Calculated properties

* MgCdCl4, sheet, -2% uniaxial strain in its plane, at right angles to a shortest lattice vector: PBE+D3(BJ) IP 7.9 eV
* Nb2WMo2 (space group C2/m), -1.2% uniaxial strain along [010]: PET-MAD-S 1.6 (machine-learned potential) mean atomic volume 17 Å³/atom
* aluminum: EAM (force field) arithmetic mean of the Voigt and Reuss shear moduli 25.65 GPa, Young's modulus (Voigt–Reuss–Hill average) 69.06 GPa, elastic tensor component C11 104.6 GPa, elastic tensor component C12 59.97 GPa, elastic tensor component C44 28.15 GPa; vs experiment: shear modulus = 27 GPa (fcc), Young's modulus = 71 GPa (in tension), C11 = 107 GPa (face-centred cubic, literature experiment), C12 = 60.7 GPa (fcc, single crystal), C44 = 28.5 GPa (fcc)
* SnCd4S4Se (space group R3m): rev-vdW-DF2 calculated density 5.984 g/cm³, mean NN distance 2.756 Å, length of lattice vector a 3.933 Å, cell length c 48.20 Å
* Ge (space group Ia-3): GFN1-xTB (tight binding) min. optical phonon freq. at Γ (imag. as negative) 75.33 cm⁻¹
* Al₆CuIr (space group P-6m2, #187), at 7.5 GPa: revTPSS calculated electronic band gap 0.0 eV
* ZrHfP₂Br₂, atomically thin sheet: PBE D(E) averaged from about 0.2 eV below to about 0.2 eV above E_F 0.247 states/eV per atom
* Ge₂Sb₂Se₅ (space group Cm, #8): r2SCAN mean atomic volume 27 Å³/atom
* CsCl-type nickel monoaluminide: EAM (force field) (remark: without LO-TO splitting) highest-frequency Γ mode without LO–TO splitting 323 cm⁻¹
* A15 PtCr₃, P42/mmc starting geometry: revTPSS ΔE_f 0.0 eV/atom
* AlAgK₂Cl₆ (space group Fm-3m, #225), +0.8% isotropic strain within the (001) plane: PBE (remark: doubtful) hole effective mass m_h* harmonically averaged over directions 1.019 m_0
* Bi₂NiSiO₆ (space group R3, #146): MACE-MPA-0 (machine-learned potential) elastic tensor component C44 60.08 GPa, Poisson's ratio (Hill) 0.281, polycrystalline longitudinal elastic wave velocity v_l 4.877 km/s, S-wave velocity of the polycrystalline material 2.693 km/s, θ_D from elastic constants 394.6 K
* lithium hydride (space group Fm-3m, #225), -2% isotropic strain within the (001) plane: GW (G0W0@PBE) calculated electronic band gap 4.5 eV
* MgBi (space group P-6m2): LDA (remark: without LO-TO splitting) highest-frequency Γ mode without LO–TO splitting 208 cm⁻¹
* PtCrCs₄F₁₂ (space group R-3m, #166): PBEsol magnetic moment per atom 0.1 μ_B/atom
* AgAuPt₂ (space group C2/m, #12): PBEsol calculated electronic band gap 0.0 eV
* beryllium (space group P6₃/mmc, #194), at 8 GPa: PET-OMAD-S (machine-learned potential) min. optical phonon freq. at Γ (imag. as negative) 482.5 cm⁻¹
* MgCd2ZnO4 (space group P3m1): PBEsol mean atomic volume 14 Å³/atom
* ScLu2AlO6 (space group R3): PBE calculated direct gap E_g,dir 4.770 eV
* TaWS₂Se₂ (space group Pm, #6): optB88-vdW calculated electronic band gap 0.0 eV
* In₂Tl₂IClBr₂ (space group P4mm, #99), -3.6% [110] uniaxial strain, lateral dimensions fixed: PET-OMAD-S (machine-learned potential) total energy per atom referenced to zero strain 4.184 meV per atom, tension-positive uniaxial stress -1.312 GPa
* cubic SrTiO3 (space group Pm-3m), +2% uniaxial strain along [001]: r2SCAN total energy per atom referenced to zero strain 3.949 meV per atom, tension-positive uniaxial stress 5.473 GPa
* Zr₅C₂N₃ (space group I4/mmm, #139): PBE ΔE_f -1.5 eV/atom
* HfCs₄GeCl₁₂ (space group R-3m, #166): PBEsol calculated density 3.690 g/cm³, mean NN distance 2.654 Å, length of lattice vector a 7.277 Å, cell length c 35.56 Å, average nearest-neighbor distance at the 6-coordinate Hf site 2.445 Å